Simulation summary

CaLa$_3$InSnGe$_4$ [Pm] by DFT-r2SCAN → volume 26 Å³/atom
Hf$_2$Zr$_2$TiN$_5$ [I4mm] by DFT-r2SCAN → volume 11 Å³/atom
ZrPtZn [P-62m] by PET-MAD-S 1.6 (machine-learned potential) → volume 17 Å³/atom
ScZnIn$_2$ [Cmcm] by DFT-PBEsol → volume 20 Å³/atom
BaVO3 [R-3m] by DFT-r2SCAN → volume 12 Å³/atom
NaCl-type tin(II) telluride by DFT (LDA) → volume 31 Å³/atom; vs experimental value: volume = 31.45 Å³/atom (diffraction)
Pt$_3$Ir$_2$Co [Cmmm] by N12 → volume 14 Å³/atom
Ca$_2$PdAgP$_2$ [Amm2] by DFT-PBEsol → volume 20 Å³/atom